First-principles data

The (10-11) facet of hexagonal nickel silicide Ni2Si3 (space group P6_3/mmc, hexagonal) (treated as non-magnetic) was studied in r2SCAN, where its surface energy γ equals 1.75 J/m^2. The (111) facet of tetragonal nickel indium silicide Ni6InSi (space group P4/mmm, tetragonal) was studied in r2SCAN, where its surface energy γ equals 1.95 J/m^2. The (312) facet of tetragonal TiRh4 intermetallic (space group I4/m, tetragonal) was studied in r2SCAN, where its vacuum work function equals 4.24 eV. Within PBEsol, the (101) facet of tetragonal dinickel boride (space group I4/mcm, tetragonal) (treated as non-magnetic) is found to have a vacuum work function of 4.99 eV. Within an optimally tuned hybrid (PBE-based, with a spin-orbit correction), rhombohedral AlSiTe (space group R-3m, rhombohedral) is found to have a calculated difference between the minimum direct gap and the fundamental gap with the optimally tuned hybrid functional of 0.26 eV. Within r2SCAN, the (02-23) facet of trigonal Ti2Nb3Mo4 intermetallic (space group P-3m1, trigonal) is found to have a surface energy γ of 2.76 J/m^2. triclinic sodium manganese tin oxide Na32Mn7SnO32 (space group P1, triclinic) was studied in r2SCAN+U (remark: the magnetic order is undecided), where its maximum local magnetic moment equals 2.39 Bohr magnetons, its magnetization equals 0.25 T and its FM stabilisation energy against the most favourable competing order equals 0.0 meV per magnetic atom. Within r2SCAN+rVV10, the (100) facet of cubic Nb6Pd7Al16 intermetallic (space group Fm-3m, cubic) is found to have a surface energy γ of 1.81 J/m^2. monoclinic Cu2In2S3Se (space group C2, monoclinic) was studied in HSE06, where its calculated minimum direct band gap equals 1.09 eV and its calculated Eg (with SOC) equals 1.08 eV. Experimentally, CuInS1.5Se0.5 (alloy, I-42d) has a band gap of 1.3 eV (film, spray pyrolysis). Experimentally, CuInSe0.5S1.5 (alloy, I-42d) has a band gap of 1.33 eV (film, 295 K, optical transmission). cubic Ba2CaO6Se (space group Fm-3m, cubic) was studied in the study of doping limits (r2SCAN, against HSE06's band edges), where its EF − EV at the p-type doping limit equals 0.89 eV and its n-type Fermi-level pinning position below the conduction band edge equals 1.54 eV. monoclinic ordered NiGe0.25Si0.75 (space group P2_1/m, monoclinic) was studied in r2SCAN, where its bulk modulus K equals 172 GPa. Cu3Mn3Te8 (space group R-3m) was studied in r2SCAN+rVV10, where its formation energy from the elements equals -0.27 eV atom⁻¹. Gd2Ni3Si (space group P63/mmc) was studied in r2SCAN, where its formation energy from the elements equals -0.54 eV atom⁻¹. tetragonal InO48Sr16Ta8Y7 (space group I4/m, tetragonal) was studied in r2SCAN, where its mean atomic volume equals 14.1 A^3/atom. Sr3B6O11F2 (space group P21) was studied in an optimally tuned hybrid (PBE-based, with a spin-orbit correction), where its calculated difference between the minimum direct gap and the fundamental gap with the optimally tuned hybrid functional equals 0.00 eV. Ta2GaSi (space group P63/mmc) (no spin) was studied in r2SCAN, where its formation energy from the elements equals -0.06 eV atom⁻¹. Within r2SCAN, hexagonal zirconium copper oxide Zr4CuO2 (space group P6_3/mmc, hexagonal) is found to have a shear elastic modulus of 67 GPa and a modulus of elasticity of 177 GPa. orthorhombic cesium yttrium zinc selenide CsYZnSe3 (space group Cmcm, orthorhombic) was studied in r2SCAN+rVV10, where its hydrogenic donor ionization energy ED equals 145.8 meV, its effective Bohr radius of a hydrogenic donor equals 5.2 Å and its ε_static (point-charge screening) equals 10.0. Within r2SCAN+rVV10, rhombohedral indium tin oxide InSnO2 (space group R-3m, rhombohedral) is found to have a bulk modulus K of 125 GPa. Hf7Ir(P2O7)8 (space group P1) was studied in r2SCAN (remark: the magnetic order is undecided), where its magnetic moment equals 0.01 μ_B/atom. Within r2SCAN+U, monoclinic scandium vanadate (space group P2/c, monoclinic) is found to have a calculated density of 4.34 g/cc and a ΔE vs. competing phases of 52 meV/atom. In experiments on ScVO4 (I41/amd), the density is 3600 kg/m³. RbBi2Br7 (space group P-1) was studied in r2SCAN+rVV10, where its shear elastic modulus equals 6 GPa and its modulus of elasticity equals 16 GPa. Within r2SCAN+rVV10, HfTi3N4 (space group Cmmm) is found to have a calculated density of 7.84 g/cc, a ΔE vs. competing phases of 32 meV/atom, a cohesion energy of 7.07 eV atom⁻¹ and a DOS at EF of 0.41 per eV per atom. Within PBEsol, the (10-12) facet of hexagonal N2Sc3Si (space group P6_3/mmc, hexagonal) is found to have a vacuum work function of 3.09 eV. The (11-1) surface of Tm5Te8 (space group C2/m) was studied in r2SCAN+rVV10, where its surface energy γ equals 0.48 J/m^2. hexagonal sodium rhodium silicide Na2Rh12Si7 (space group P-6, hexagonal) was studied in r2SCAN, where its formation energy from the elements equals -0.75 eV atom⁻¹. hexagonal titanium tantalum aluminum carbide Ti2TaAlC2 (space group P6_3/mmc, hexagonal) was studied in r2SCAN, where its formation energy from the elements equals -0.84 eV atom⁻¹. Within the study of doping limits (r2SCAN, against HSE06's band edges), Bi2Al4O9 (space group Pbam) is found to have an n-type Fermi-level pinning position below the conduction band edge of 0.77 eV and an EF − EV at the p-type doping limit of 0.60 eV. The (10-14) facet of rhombohedral molybdenum selenide Mo15Se19 (space group R-3c, rhombohedral) was studied in RPBE, where its energy of hydrogen adsorption with the revised Perdew–Burke–Ernzerhof (RPBE) functional equals 0.39 eV, its DFT-RPBE OH adsorption energy equals 0.25 eV and its RPBE adsorption energy of H relative to that of OH equals 0.14 eV. monoclinic scandium titanium silicide Sc2Ti3Si4 (space group P2_1/c, monoclinic) was studied in r2SCAN, where its magnetic moment equals 0.00 μ_B/atom. tetragonal zinc zirconium nitride ZnZr8N4 (space group I4/m, tetragonal) was studied in PBEsol, where its magnetic moment equals 0.00 μ_B/atom. Within HSE06, cristobalite-type BAsO4 (space group I-4) is found to have a calculated minimum direct band gap of 7.42 eV, a calculated Eg (with SOC) of 6.96 eV, a calculated density of 3.56 g/cc and a ΔE vs. competing phases of -73 meV/atom. Measurements on it find a density of 3.64 g/cm³.